Simulation summary

[PBEsol] Nb2Ti3N5 (space group Immm): D(E) averaged from about 0.2 eV below to about 0.2 eV above E_F = 0.443 states/eV per atom
[SevenNet-0 (machine-learned potential)] ordered FeSn0.25Si0.75 (space group R3): Voigt–Reuss–Hill shear modulus = 45.62 GPa, aggregate Young's modulus Y (VRH) = 124.3 GPa, c11 = 205.7 GPa, c12 = 112.7 GPa, c13 = 124.0 GPa, c33 = 232.7 GPa
[LDA] copper: c44 = 102.1 GPa, isotropic Poisson ratio (VRH) = 0.348, polycrystalline longitudinal elastic wave velocity v_l = 5.382 km s⁻¹, isotropic aggregate V_S = 2.597 km s⁻¹, θ_D from elastic constants = 392.5 K [observed: C44 75.4 GPa (single crystal, 298 K, adiabatic), Poisson's ratio 0.36 (>99.95% purity), longitudinal speed of sound 4.7 km/s (polycrystal, 293 K), transverse speed of sound 2325 m/s (fcc), Debye temperature 315 K (3-layer polytype, calorimetric, fitted where Cm = half of 3R)]
[PET-OMat-S (machine-learned potential)] Pd4Co2Si3 (space group Amm2): bulk modulus K = 178 GPa
[EDIP (force field)] 3C-silicon carbide (space group F-43m), -2.4% uniaxial strain along [001]: average volume per atom = 10.3 Å³ per atom [observed: unstrained SiC (F-43m): volume 10.35 Å³/atom (diffraction)]
[PET-OMat-S (machine-learned potential)] WSnO5 (space group Pmn2_1), +1.5% uniaxial strain along [100] (remark: doubtful): E(ε) − E(0) = 2.241 meV/atom, uniaxial tensile stress (negative in compression) = 3.285 GPa
[PBEsol] Ga4PAs2Sb (space group R3m): formation energy = -0.24 eV/atom
[rev-vdW-DF2] hexagonal CdH2O2, +4.5% uniaxial strain along [11-20]: calculated electronic band gap = 1.51 eV [observed: CdH2O2 (P-3m1): band gap 4.45 eV (nanostructure, 40 nm, optical absorption)]
[EAM (force field)] AlCuAg (space group P3m1), at 3 GPa (remark: without LO-TO splitting): highest Γ-point phonon frequency = 273 cm^-1
[HSE06] YTlS2 (space group R-3m): calculated E_g (direct) = 3.288 eV
[PET-OMat-S (machine-learned potential)] LiAgLa (space group P-6m2): Voigt–Reuss–Hill shear modulus = 9.84 GPa, aggregate Young's modulus Y (VRH) = 27.09 GPa, c11 = 53.91 GPa, c12 = 35.06 GPa, c13 = 32.41 GPa, c33 = 35.70 GPa
[rev-vdW-DF2] ordered Sn0.5Ge0.5S (space group Pmn2_1) (remark: doubtful): conduction-band effective mass = 0.25 m0